Q: What does vdW-DF-cx give for Hf2TiCN2 (P3m1) (remark: doubtful: it includes the strain energy of another functional's geometry)?
A: The formation energy is -1.81 eV per atom.

Task: estimate the DFT (PBEsol) result for zinc-blende aluminum monophosphide (F-43m, No. 216) ((110) biaxial strain, ε = +0.8%).
Answer: lowest optical phonon at the zone centre (negative if imaginary) 426.3 cm⁻¹, mean lattice thermal conductivity at 300 K 82.98 W/(m K) and mean lattice thermal conductivity at 300 K with a single isotope of each element 82.98 W/(m K)
Experiment gives unstrained AlP (cubic, F-43m) a thermal conductivity of 92 W/(m K).

Q: What does DFT-LDA give for KLaO2 (R-3m)?
A: The formation energy is -2.92 eV per atom.

Q: What does DFT (PBEsol) give for Cs3KH4 (cesium potassium hydride) (Pm-3m, No. 221)?
A: The mean electronic relative permittivity is 3.197, the long-wavelength refractive index (mean over directions) is 1.788 and the birefringence (extraordinary less ordinary index) is 0.000.

Q: What does MACE-MPA-0 (machine-learned potential) give for NbMo3N4 (P-6m2)?
A: The lowest optical phonon at the zone centre (negative if imaginary) is 96.05 cm⁻¹.

Q: What does PET-OMat-S+D3(BJ) (machine-learned potential) give for sphalerite-type cadmium(II) telluride ((001) biaxial strain, ε = +0.5%)?
A: The volume is 34.8 Å³ per atom.
In the lab, unstrained CdTe (F-43m) shows a volume of 34.01 Å³/atom (diffraction).

Task: estimate the PW91 result for MgGeO2 (R-3m, No. 166).
Answer: calculated smallest direct gap 1.514 eV

Task: estimate the PBE+SOC result for AuCu3-type YIn3 (Pm-3m) (remark: doubtful).
Answer: mean Fermi velocity 6.269 10⁵ m/s

Q: What does DFT (PBEsol) give for anti-NiAs-type niobium(III) nitride ((0001) biaxial strain, ε∥ = +2.4%, ε⊥ = 0)?
A: The density of states within about 0.2 eV of the Fermi level is 0.233 states/eV per atom, the mean Fermi velocity is 4.656 10⁵ m/s, the Drude plasma energy (mean over directions) is 3.559 eV, the Drude plasma energy (in the basal plane) is 3.309 eV, the Drude plasma energy (along c) is 4.011 eV and the resistivity times mean free path, ρλ (mean over directions) is 19.44 10⁻¹⁶ Ω m².
In experiments on NbN (Fm-3m), the plasma energy is 9.15 eV (film, Drude-Lorentz fit to a published dielectric function) and the plasma energy is 7.17 eV (film, 295 K, Drude-Lorentz fit to published optical spectra).

Task: estimate the HSE06@PBE result for rock-salt strontium monoselenide (Fm-3m, No. 225) ((001) biaxial strain, ε = +3%).
Answer: calculated smallest direct gap 3.686 eV
Experimentally, unstrained SrSe (NaCl type, Fm-3m) has a smallest direct gap of 4.47 eV (single crystal, 2 K, direct gap at X point).

Q: What does r2SCAN meta-GGA give for rhombohedral barium metatitanate ((0001) biaxial strain, ε = +1%)?
A: The volume is 13.2 Å³ per atom.
Experimentally, unstrained BaTiO3 (R3m) has a volume of 12.85 Å³/atom (diffraction).

Task: estimate the DFT (PBEsol) result for Pb2TeSe (P4/mmm, No. 123).
Answer: shear modulus (Hill average) 28.04 GPa, Young's modulus (Hill average) 70.78 GPa, highest zone-centre vibration of the computed cell 101.8 cm⁻¹, Poisson's ratio (Hill average) 0.262, longitudinal speed of sound in a polycrystal 3.227 km/s and transverse speed of sound in a polycrystal 1.832 km/s